First-principles data

We ran PBEsol on La2NiMnS6 [Fm-3m] and found that its cell volume per atom is 18.4 Å^3/atom.
We ran rev-vdW-DF2 on zinc oxide (ZnO) [P4/mmm] (remark: doubtful) and found that its cell volume per atom is 14.4 Å^3/atom. Experimentally, ZnO (P63mc) has a volume of 11.90 Å³/atom (293 K, diffraction).
When LaNi4Ga [P-6m2] is calculated with PBE, the cell volume per atom is 15.3 Å^3/atom.
When CdZnSeTe [R3m] is calculated with r2SCAN, the cell volume per atom is 28.5 Å^3/atom.
We ran PET-OMat-S (machine-learned potential) on Mo6IrPt [Pm-3] and found that its cell volume per atom is 15.6 Å^3/atom.
We ran PBE on rutile iridium oxide and found that its cell volume per atom is 10.8 Å^3/atom. Measurements on it find a volume of 10.68 Å³/atom (diffraction).
We ran LDA on Sc2InN3 [P-3m1] (uniaxially strained by +1% along [0001]) and found that its cell volume per atom is 11.3 Å^3/atom.
When TaWMoN3 [R3] (-1.5% biaxial strain in the (0001) plane) is calculated with r2SCAN, the cell volume per atom is 10.1 Å^3/atom.
When c-boron phosphide is calculated with PBE, the cell volume per atom is 11.7 Å^3/atom. In experiments on BP (F-43m), the volume is 11.77 Å³/atom (diffraction).
We ran SevenNet-l3i5 (machine-learned potential) on Ru3Sb [Pm-3m] and found that its cell volume per atom is 15.2 Å^3/atom.
When CsCuO [Cmcm] is calculated with MACE-MPA-0 (machine-learned potential), the cell volume per atom is 26.4 Å^3/atom. In the lab, CsCuO (Cmcm) shows a volume of 25.60 Å³/atom (diffraction).
When Sr2HfTiO6 [Amm2] (biaxial ε_∥ = -0.8%, (001) plane) is calculated with PBEsol, the cell volume per atom is 12.8 Å^3/atom.